Computed values

- cesium bismuth niobium oxide (Cs5BiNbO3) (space group Cmc21): r2SCAN+rVV10 net magnetic moment μ 0.00 Bohr magnetons per atom
- palladium indium telluride (PdInTe4) (space group C2/c): r2SCAN+rVV10 calculated bandgap energy 0.00 eV
- Ni5SiO7 (space group C2/m): a learned potential, on slabs that it relaxed and DFT didn't mean surface energy γ of the equilibrium morphology (slabs relaxed by ML force field, not by DFT) 0.93 J m-2, percentage area of the dominant form in the equilibrium habit, from slabs optimised with a machine-learned interatomic potential and not DFT 59 %, flatness of the Wulff polyhedron based on surface slabs relaxed only with a machine-learned force field 2.66, equilibrium crystal shape (ECS) elongation from MLFF-relaxed slabs without DFT relaxation 1.13, sphericity of the equilibrium crystal shape from slabs relaxed with a machine-learning potential rather than DFT 0.73
- strontium gold oxide (Sr2Au2O7) (space group Imma): HSE06 calculated bandgap energy 0.82 eV
- CuAu-ordered AlInAs2, H_i defect: r2SCAN, against HSE06's band edges donor energy level below the bottom of the conduction band 0.63 eV, depth of the defect's deepest level from the nearer band edge 0.63 eV, acceptor level position above Ev 0.82 eV, E_f(H_i⁺, EF = E_VBM) 1.19 eV
- SrSiP2 (space group P41212): HSE06 calculated minimum direct band gap 1.74 eV
- SrCuPdAlS4 (space group I-4): HSE06 formation energy -1.12 eV per atom
- rhodium zinc gallium antimonide (RhZn6GaSb8) (space group P1): r2SCAN+rVV10 formation energy -0.03 eV per atom
- lithium ruthenium oxide (LiRuO3) (space group C2/c): r2SCAN modulus of elasticity in shear 33 GPa, E 89 GPa
- rutile germanium oxide: r2SCAN+rVV10 atomic volume 9.2 Å³ per atom; vs measured: volume = 9.26 Å³/atom (diffraction)
- AlTiN2 (space group R-3m): r2SCAN net magnetic moment μ 0.00 Bohr magnetons per atom
- (111)-oriented In14MnMgLiAs16 surface (space group Fmm2): r2SCAN r2SCAN molecular adsorption energy of H2O -1.11 eV